Task: estimate the r2SCAN result for InSn intermetallic (P4/mmm) (+2% [100] uniaxial strain) (remark: doubtful: the k-mesh, or the interpolation on it, may be too coarse).
Answer: c-axis length 5.221 Å, density 7.137 g/cm^3, average nearest-neighbor distance 3.188 Å, shortest Sn–neighbor distance in the first coordination shell 3.188 Å, distance from Sn to its farthest first-shell neighbor 3.467 Å and mean transverse normal strain -0.527 %

Q: What does r2SCAN give for SrCa2LaNi intermetallic (P4/mmm) ((100) biaxial strain, ε = -2.25%)?
A: The c-axis length is 5.209 Å, the density is 3.435 g/cm^3, the average nearest-neighbor distance is 2.980 Å, the shortest Sr–neighbor distance in the first coordination shell is 3.867 Å, the distance from Sr to its farthest first-shell neighbor is 4.119 Å and the strain perpendicular to the (100) plane is 1.390 %.

Task: estimate the PBEsol result for manganese mercury chloride (MnHgCl2) (C2/m) ((010) biaxial strain, ε = +0.8%) (remark: doubtful).
Answer: c-axis length 9.604 Å

Q: What does r2SCAN give for Mg2ZnN2 (I4/mmm) (-1% uniaxial strain along [100])?
A: The c-axis length is 12.17 Å, the density is 4.016 g/cm^3, the average nearest-neighbor distance is 1.962 Å, the shortest Zn–neighbor distance in the first coordination shell is 1.834 Å, the distance from Zn to its farthest first-shell neighbor is 1.834 Å and the mean transverse normal strain is 0.083 %.

Q: What does r²SCAN+D3(BJ) give for gold cyanide (P6mm) (remark: doubtful)?
A: The c-axis length is 5.073 Å.
When AuCN (P6mm) is measured, a = 3.395, c = 5.08 Å (hexagonal).

Q: What does r2SCAN give for Ge3Si2C (P3m1) ((10-10) biaxial strain, ε = -1%)?
A: The c-axis length is 9.021 Å, the density is 4.417 g/cm^3, the average nearest-neighbor distance is 2.151 Å, the shortest Si–neighbor distance in the first coordination shell is 1.881 Å, the distance from Si to its farthest first-shell neighbor is 2.380 Å and the strain perpendicular to the (10-10) plane is 0.595 %.

Q: What does r2SCAN give for titanium vanadium silicide (TiVSi) (P4/nmm) (-2% [100] uniaxial strain)?
A: The c-axis length is 6.935 Å, the density is 4.884 g/cm^3, the average nearest-neighbor distance is 2.535 Å, the shortest V–neighbor distance in the first coordination shell is 2.496 Å, the distance from V to its farthest first-shell neighbor is 2.543 Å and the mean transverse normal strain is 1.081 %.

Task: estimate the PBEsol result for sodium silver telluride (NaAgTe) (Cmme) (remark: doubtful).
Answer: c-axis length 4.924 Å

Q: What does r2SCAN give for beta-beryllium oxide ((100) biaxial strain, ε = +1.2%)?
A: The c-axis length is 2.718 Å, the density is 2.864 g/cm^3, the average nearest-neighbor distance is 1.626 Å, the shortest O–neighbor distance in the first coordination shell is 1.626 Å, the distance from O to its farthest first-shell neighbor is 1.687 Å and the strain perpendicular to the (100) plane is -0.840 %.
Measurements on unstrained BeO (rutile, P42/mnm) find a density of 2.69 g/cm³ (high-temperature form, above about 2050 C). Measurements on unstrained BeO (β, P42/mnm) find a = 4.75, c = 2.74 Å.

Q: What does r2SCAN give for Cs2WO2S2 (C2/c) ((001) biaxial strain, ε = -1.5%) (remark: doubtful: two programs disagree under PBEsol)?
A: The c-axis length is 10.15 Å.

Task: estimate the r2SCAN result for magnesium cadmium zinc oxide (Mg2CdZn3O6) (P3m1) ((10-10) biaxial strain, ε = +1.6%).
Answer: c-axis length 15.29 Å, density 6.088 g/cm^3, average nearest-neighbor distance 2.126 Å, shortest Zn–neighbor distance in the first coordination shell 2.106 Å, distance from Zn to its farthest first-shell neighbor 2.196 Å and strain perpendicular to the (10-10) plane -1.264 %

Task: estimate the r2SCAN result for potassium rubidium platinum hydride (KRb3Pt2H4) (P-4m2) (-0.8% [100] uniaxial strain).
Answer: c-axis length 8.034 Å, density 4.409 g/cm^3, average nearest-neighbor distance 2.135 Å, shortest H–neighbor distance in the first coordination shell 1.656 Å, distance from H to its farthest first-shell neighbor 1.657 Å and mean transverse normal strain 0.248 %

Q: What does PBEsol give for barium manganese lead germanide (Ba2Mn4PbGe3) (Amm2) (remark: doubtful)?
A: The c-axis length is 12.34 Å.

Task: estimate the HSE06 result for CsBrF2 (R-3m) (remark: doubtful: two programs disagree under PBEsol).
Answer: c-axis length 18.47 Å

Task: estimate the HSE06 result for K2NiF4-type dicalcium silicate ((100) biaxial strain, ε = +1%).
Answer: c-axis length 11.77 Å, density 3.805 g/cm^3, average nearest-neighbor distance 1.955 Å, shortest O–neighbor distance in the first coordination shell 1.772 Å, distance from O to its farthest first-shell neighbor 1.813 Å and strain perpendicular to the (100) plane -0.695 %
Experimentally, Ca2SiO4 (K2NiF4 type, I4/mmm) has a = 3.564, c = 11.66 Å (synthesized at 22-26 GPa, powder X-ray diffraction). Experimentally, unstrained Ca2SiO4 (β (larnite), P21/c) has a density of 3.38 g/cm³.

Q: What does r2SCAN give for scandium aluminum nitride (ScAl2N3) (I-4m2) (-2.25% [100] uniaxial strain)?
A: The c-axis length is 13.89 Å, the density is 3.372 g/cm^3, the average nearest-neighbor distance is 1.931 Å, the shortest N–neighbor distance in the first coordination shell is 1.900 Å, the distance from N to its farthest first-shell neighbor is 2.073 Å and the mean transverse normal strain is 0.567 %.

Task: estimate the r²SCAN+D3(BJ) result for AgAsCO (P21/m) (remark: doubtful).
Answer: c-axis length 6.234 Å

Q: What does HSE06 give for sodium lithium tantalum sulfide (Na2LiTaS4) (P-42m) (-1% [100] uniaxial strain)?
A: The c-axis length is 6.115 Å, the density is 2.081 g/cm^3, the average nearest-neighbor distance is 2.444 Å, the shortest Li–neighbor distance in the first coordination shell is 2.502 Å, the distance from Li to its farthest first-shell neighbor is 2.502 Å and the mean transverse normal strain is 0.072 %.

Task: estimate the PBEsol result for MnFeAl2 (P4/mmm) (-1% biaxial strain in the (100) plane).
Answer: c-axis length 5.850 Å, density 5.757 g/cm^3, average nearest-neighbor distance 2.461 Å, shortest Al–neighbor distance in the first coordination shell 2.431 Å, distance from Al to its farthest first-shell neighbor 2.877 Å and strain perpendicular to the (100) plane 0.865 %

Task: estimate the r2SCAN result for gamma-TiCu ((100) biaxial strain, ε = -2.4%).
Answer: c-axis length 5.721 Å, density 6.692 g/cm^3, average nearest-neighbor distance 2.570 Å, shortest Cu–neighbor distance in the first coordination shell 2.537 Å, distance from Cu to its farthest first-shell neighbor 2.656 Å and strain perpendicular to the (100) plane 2.908 %
When unstrained TiCu (θ-TiCu, P4/nmm) is measured, a = 3.118, c = 5.921 Å. When unstrained TiCu (amorphous) is measured, the density is 6.25 g/cm³.

Q: What does r2SCAN give for BaCuSn3 intermetallic (I4mm) ((100) biaxial strain, ε = -1%)?
A: The c-axis length is 10.90 Å, the density is 6.928 g/cm^3, the average nearest-neighbor distance is 2.852 Å, the shortest Ba–neighbor distance in the first coordination shell is 3.634 Å, the distance from Ba to its farthest first-shell neighbor is 3.863 Å and the strain perpendicular to the (100) plane is 1.180 %.

Q: What does r2SCAN give for rhombohedral BTO (R3m) (+2.25% [11-20] uniaxial strain)?
A: The c-axis length is 6.986 Å, the density is 5.870 g/cm^3, the average nearest-neighbor distance is 2.055 Å, the shortest O–neighbor distance in the first coordination shell is 1.848 Å, the distance from O to its farthest first-shell neighbor is 2.253 Å and the mean transverse normal strain is -0.452 %.
Measurements on unstrained BaTiO3 (R3m) find a = 5.654, c = 6.954 Å (diffraction). Measurements on unstrained BaTiO3 (phase not stated) find a density of 5.9 g/cm³ (described as isotropic).

Task: estimate the r2SCAN result for Zn3Al intermetallic (R-3m) (remark: doubtful: two programs disagree under PBEsol).
Answer: c-axis length 25.95 Å

Task: estimate the HSE06 result for BaSrLaRuO6 (R3) (+3% uniaxial strain along [11-20]) (remark: not the ground state).
Answer: c-axis length 14.28 Å, density 6.112 g/cm^3, average nearest-neighbor distance 2.124 Å, shortest Ru–neighbor distance in the first coordination shell 1.948 Å, distance from Ru to its farthest first-shell neighbor 1.967 Å and mean transverse normal strain -1.038 %

Task: estimate the r2SCAN result for L10 manganese aluminum (+0.5% [100] uniaxial strain).
Answer: c-axis length 3.637 Å, density 5.048 g/cm^3, average nearest-neighbor distance 2.648 Å, shortest Mn–neighbor distance in the first coordination shell 2.648 Å, distance from Mn to its farthest first-shell neighbor 2.728 Å and mean transverse normal strain -0.184 %
In experiments on unstrained MnAl (τ (L1_0), P4/mmm), the density is 5.2 g/cm³. In experiments on unstrained MnAl (τ, tetragonally distorted CsCl type, P4/mmm), a = 2.77, c = 3.54 Å.

Task: estimate the r2SCAN result for Ca2Co3Au intermetallic (R-3m) ((10-10) biaxial strain, ε = +2%).
Answer: c-axis length 14.21 Å, density 7.149 g/cm^3, average nearest-neighbor distance 2.706 Å, shortest Co–neighbor distance in the first coordination shell 2.514 Å, distance from Co to its farthest first-shell neighbor 3.393 Å and strain perpendicular to the (10-10) plane -1.329 %

Q: What does r2SCAN give for α-vanadium(V) oxide (Pmmn) (remark: doubtful)?
A: The c-axis length is 4.373 Å and the shortest V–neighbor distance in the first coordination shell is 1.573 Å.
As measured, it has a = 3.564, b = 11.512, c = 4.368 Å (292 K, diffraction, on the paper's own axes).

Q: What does r2SCAN give for bismuth indium sulfide (BiInS3) (P2_1/m) ((010) biaxial strain, ε = -0.8%) (remark: doubtful: two programs disagree under PBEsol)?
A: The c-axis length is 9.953 Å.

Q: What does r2SCAN give for TiAu2 intermetallic (I4/mmm) (+0.8% [100] uniaxial strain)?
A: The c-axis length is 8.585 Å, the density is 14.50 g/cm^3, the average nearest-neighbor distance is 2.808 Å, the shortest Au–neighbor distance in the first coordination shell is 2.808 Å, the distance from Au to its farthest first-shell neighbor is 2.881 Å and the mean transverse normal strain is -0.400 %.
When unstrained TiAu2 (C11b, I4/mmm) is measured, a = 3.419, c = 8.514 Å.

Q: What does PBEsol give for Li3CeBi2 intermetallic (P-3m1) ((10-10) biaxial strain, ε = +1.5%)?
A: The c-axis length is 7.480 Å, the density is 6.809 g/cm^3, the average nearest-neighbor distance is 2.886 Å, the shortest Ce–neighbor distance in the first coordination shell is 3.269 Å, the distance from Ce to its farthest first-shell neighbor is 3.792 Å and the strain perpendicular to the (10-10) plane is -0.769 %.
Experiment gives unstrained Li3CeBi2 (P-3m1) a = 4.679, c = 7.478 Å (single crystal, single-crystal X-ray diffraction).

Task: estimate the r2SCAN result for wurtzite GaN (P63mc) (+1% biaxial strain in the (10-10) plane).
Answer: c-axis length 5.235 Å, density 6.030 g/cm^3, average nearest-neighbor distance 1.949 Å, shortest Ga–neighbor distance in the first coordination shell 1.949 Å, distance from Ga to its farthest first-shell neighbor 1.967 Å and strain perpendicular to the (10-10) plane -0.611 %
Experimentally, unstrained GaN (wurtzite, P63mc) has a density of 6.1 g/cm³ (300 K). Experimentally, unstrained GaN (α, P63mc) has a = 3.189, c = 5.184 Å.

Q: What does r2SCAN give for Ta7Pt intermetallic (I4/mmm) (-0.5% [100] uniaxial strain)?
A: The c-axis length is 13.18 Å, the density is 17.37 g/cm^3, the average nearest-neighbor distance is 2.805 Å, the shortest Pt–neighbor distance in the first coordination shell is 2.827 Å, the distance from Pt to its farthest first-shell neighbor is 2.838 Å and the mean transverse normal strain is 0.171 %.